Computed values

Crystal & Symmetry & System & Functional & Remark & Result & experiment \\
\hline
MgZn2O3 & P-3m1 & biaxially strained by +1.5% in the (0001) plane & SevenNet-0 (machine-learned potential) & - & E_strain 4.108 meV atom⁻¹; mean in-plane normal stress in the tension-positive convention 4.341 GPa & - \\
Ga2SeTe2 & - & 2D form, at the lattice parameters of Sb2SeTe2 & PET-OMAD-S (machine-learned potential) & - & lowest ω_opt(Γ) (< 0 if imaginary) -108.7 cm⁻¹ & - \\
Ca3Sr & P63/mmc & - & PBEsol & - & ΔH_f 0.01 eV atom⁻¹ & - \\
lonsdaleite (C) & - & biaxially strained by +2% in the (0001) plane & SCC-DFTB (tight binding) & without LO-TO splitting & highest optical phonon frequency at Γ 1345 cm⁻¹ & unstrained C (diamond, Fd-3m): highest zone-centre phonon = 1332 cm⁻¹ (single crystal, T2g, Raman) \\
ReB2 & Pmmn & - & r2SCAN & - & density of states N(E) averaged over approximately E_F ± 0.2 eV 0.273 states/eV per atom; T_m 2370 K & ReB2 (P63/mmc): melting point = 2673 K (thermal analysis) \\
CoPdNi & P3m1 & -3% biaxial strain in the (11-20) plane & PBEsol & - & ε_⊥ (normal to the (11-20) plane) 3.016 % & - \\
SiP2O7 & P63/m & biaxially strained by -1% in the (0001) plane & PBEsol & - & ε_⊥ (normal to the (0001) plane) 0.287 % & - \\
HfZrNi6 & P-6m2 & - & PET-OMat-S (machine-learned potential) & without LO-TO splitting & highest optical phonon frequency at Γ 250 cm⁻¹ & - \\